Crystal & Symmetry & Method & Volume [Å³ per atom] & observed \\
\hline
Hg2Ta2O7 & Imma & DFT-HSE06 & 13.1 & - \\
HgMo$_2$Te$_4$ & P-3m1 & HSE06+D3 & 23.9 & - \\
SrCa$_6$Ir & C2/c & DFT-r2SCAN & 40.6 & - \\
La$_4$Cu$_2$Te$_3$ & C2/m & DFT-r2SCAN & 29.9 & - \\
YPa$_3$Pt$_4$ & P-1 & DFT-r2SCAN & 22.1 & - \\
Cu2HgSnSeS3 & Cm & DFT-r2SCAN & 22.1 & - \\
AgHf3Ti6S18 & P-3m1 & DFT-r2SCAN & 21.4 & - \\
Ba$_2$Nb$_2$O$_5$N & P4/mmm & DFT-PBEsol & 13.6 & - \\
perovskite NaCoF$_3$ & - & DFT-HSE06 & 11.9 & volume = 11.83 Å³/atom (293 K, diffraction) \\
CuBeO$_2$ & P4$_2$/mmc & r2SCAN+U & 8.7 & - \\
PtTi$_4$O$_{10}$ & I4$_1$/a & DFT-r2SCAN & 11.6 & - \\
ordered Cd$_{0.25}$Zn$_{0.75}$In$_{0.5}$Al$_{0.5}$AsS & P1 & DFT-r2SCAN & 23.1 & - \\